DFT results

Zr<sub>2</sub>AuGa intermetallic (No. 139)
functional: SCAN+rVV10
density of states within about 0.2 eV of the Fermi energy: 0.797 states/eV per atom
average v<sub>F</sub>: 4.581 10⁵ m/s

Pd<sub>7</sub>Cd intermetallic (No. 225)
functional: HISS+SOC
density of states within about 0.2 eV of the Fermi energy: 0.991 states/eV per atom

La<sub>4</sub>Ag<sub>3</sub>Zn intermetallic (No. 123), at 4 GPa
functional: vdW-DF3-opt2
density of states within about 0.2 eV of the Fermi energy: 1.008 states/eV per atom

SrLi<sub>2</sub>Al<sub>3</sub> intermetallic (No. 191)
functional: DFT-r2SCAN
density of states within about 0.2 eV of the Fermi energy: 0.389 states/eV per atom

calcium copper silicide CaCu<sub>3</sub>Si (No. 107), on the lattice of CaPt3Si
functional: DFT-r2SCAN
density of states within about 0.2 eV of the Fermi energy: 0.470 states/eV per atom
Drude plasma energy ħω_p averaged over directions: 5.484 eV
ab-plane unscreened plasma frequency: 5.425 eV
c-axis unscreened plasma energy: 5.600 eV
ρ<sub>0λ</sub> averaged over transport directions: 11.26 10⁻¹⁶ Ω m²
product of resistivity and electron mean free path in the ab plane: 10.99 10⁻¹⁶ Ω m²

body-centered cubic Mo, -1% uniaxial strain along [110]
functional: LDA (VWN)
density of states within about 0.2 eV of the Fermi energy: 0.632 states/eV per atom
average v<sub>F</sub>: 7.893 10⁵ m/s
Drude plasma energy ħω_p averaged over directions: 8.715 eV
ρ<sub>0λ</sub> averaged over transport directions: 5.947 10⁻¹⁶ Ω m²
lab value: Mo (Im-3m): product of resistivity and mean free path = 6.2 10⁻¹⁶ Ω m² (film, 295 K, by Fuchs' model, Fuchs-Sondheimer fit of resistivity against thickness); unstrained Mo (Im-3m): plasma energy = 7.2 eV (295 K, Drude fit)

Hf<sub>2</sub>CSb (No. 194)
functional: WC
density of states within about 0.2 eV of the Fermi energy: 0.455 states/eV per atom

Y<sub>2</sub>PdZnAl<sub>4</sub> intermetallic (No. 38)
functional: HSEsol
density of states within about 0.2 eV of the Fermi energy: 0.258 states/eV per atom

AsP (No. 164), at 6 GPa
functional: LDA (VWN)
density of states within about 0.2 eV of the Fermi energy: 0.182 states/eV per atom
average v<sub>F</sub>: 8.566 10⁵ m/s

Ba2NiAgAs2 (P-6m2)
functional: r²SCAN+rVV10
density of states within about 0.2 eV of the Fermi energy: 0.616 states/eV per atom

BaAl2 (Fd-3m)
functional: DFT (LDA)
density of states within about 0.2 eV of the Fermi energy: 0.562 states/eV per atom

Ti4N3 (I4/mmm)
functional: DFT (LDA)
density of states within about 0.2 eV of the Fermi energy: 0.556 states/eV per atom

ZrTaSn intermetallic (No. 129)
functional: SCAN
density of states within about 0.2 eV of the Fermi energy: 0.477 states/eV per atom

2H-TaS<sub>2</sub>, -1.5% uniaxial strain along [1-100]
functional: DFT-r2SCAN
density of states within about 0.2 eV of the Fermi energy: 0.748 states/eV per atom

Sc<sub>4</sub>SiGeS<sub>2</sub> (No. 119)
functional: r²SCAN+SOC
density of states within about 0.2 eV of the Fermi energy: 0.169 states/eV per atom

SrLaAg2As2 (P-3m1)
functional: DFT-r2SCAN
density of states within about 0.2 eV of the Fermi energy: 0.355 states/eV per atom
Drude plasma energy ħω_p averaged over directions: 2.568 eV
ab-plane unscreened plasma frequency: 3.005 eV
c-axis unscreened plasma energy: 1.312 eV
ρ<sub>0λ</sub> averaged over transport directions: 31.57 10⁻¹⁶ Ω m²
product of resistivity and electron mean free path in the ab plane: 23.60 10⁻¹⁶ Ω m²

Mg<sub>3</sub>Sr intermetallic (No. 225)
functional: vdW-DF
density of states within about 0.2 eV of the Fermi energy: 0.679 states/eV per atom
average v<sub>F</sub>: 5.491 10⁵ m/s

HfTi<sub>2</sub>Al<sub>4</sub> intermetallic (No. 139)
functional: MS0
density of states within about 0.2 eV of the Fermi energy: 0.664 states/eV per atom

HfNi6Al (P-6m2), on the lattice of HfNi6Sn
functional: DFT-r2SCAN
density of states within about 0.2 eV of the Fermi energy: 1.000 states/eV per atom

magnesium gold aluminum silicide Mg<sub>3</sub>AuAl<sub>3</sub>Si<sub>2</sub> (No. 189)
functional: rSCAN
density of states within about 0.2 eV of the Fermi energy: 0.234 states/eV per atom

WSi (P4/nmm), +2% uniaxial strain along [100]
functional: DFT (LDA)
density of states within about 0.2 eV of the Fermi energy: 0.262 states/eV per atom
average v<sub>F</sub>: 4.602 10⁵ m/s
elastic strain energy: 4.930 meV/atom
uniaxial stress σ (positive in tension): 5.683 GPa

Zr<sub>2</sub>CSb (No. 194)
functional: AM05
density of states within about 0.2 eV of the Fermi energy: 0.489 states/eV per atom

AlTiSiN (No. 186)
functional: DFT-r2SCAN
density of states within about 0.2 eV of the Fermi energy: 0.564 states/eV per atom

TiCoAgCu intermetallic (No. 99), at 6 GPa
functional: OFR2
density of states within about 0.2 eV of the Fermi energy: 0.897 states/eV per atom
average v<sub>F</sub>: 2.155 10⁵ m/s

L12 TiCo3 (Pm-3m), +1.5% biaxial strain in the (001) plane
functional: AM05+SOC
density of states within about 0.2 eV of the Fermi energy: 1.235 states/eV per atom
highest spin magnetic moment among all atomic sites: 1.149 Bohr magnetons
maximum on-site orbital magnetic moment (absolute value): 0.064 Bohr magnetons

zirconium tantalum silicide ZrTaSi (No. 139), +1.5% shear strain between [001] and [100]
functional: DFT-PBEsol
density of states within about 0.2 eV of the Fermi energy: 0.498 states/eV per atom
elastic strain energy: 1.078 meV/atom
shearing stress: 1.302 GPa

strontium titanium ruthenium oxide Sr<sub>2</sub>TiRuO<sub>6</sub> (No. 87), at 10 GPa
functional: TM
density of states within about 0.2 eV of the Fermi energy: 0.215 states/eV per atom
spin polarization near the Fermi level: -93.33 %
highest spin magnetic moment among all atomic sites: 1.362 Bohr magnetons

calcium zinc gold nitride Ca<sub>2</sub>ZnAuN (No. 123)
functional: DFT-r2SCAN
density of states within about 0.2 eV of the Fermi energy: 0.503 states/eV per atom
Drude plasma energy ħω_p averaged over directions: 4.976 eV
ab-plane unscreened plasma frequency: 4.664 eV
c-axis unscreened plasma energy: 5.548 eV
ρ<sub>0λ</sub> averaged over transport directions: 12.29 10⁻¹⁶ Ω m²
product of resistivity and electron mean free path in the ab plane: 13.75 10⁻¹⁶ Ω m²

molybdenum vanadium tantalum carbide MoV<sub>2</sub>TaC<sub>4</sub> (No. 160)
functional: SOGGA11
density of states within about 0.2 eV of the Fermi energy: 0.472 states/eV per atom

SnTiGe2Te2 (P4mm), +2.4% uniaxial strain along [001]
functional: DFT (LDA)
density of states within about 0.2 eV of the Fermi energy: 0.453 states/eV per atom
elastic strain energy: 2.277 meV/atom
uniaxial stress σ (positive in tension): 1.248 GPa

zirconium vanadium carbide Zr<sub>2</sub>VC (No. 187), on the lattice of Zr2TiC
functional: optB88-vdW
density of states within about 0.2 eV of the Fermi energy: 1.235 states/eV per atom

tantalum tungsten titanium carbide Ta<sub>2</sub>WTi<sub>2</sub>C<sub>5</sub> (No. 156)
functional: WC
density of states within about 0.2 eV of the Fermi energy: 0.587 states/eV per atom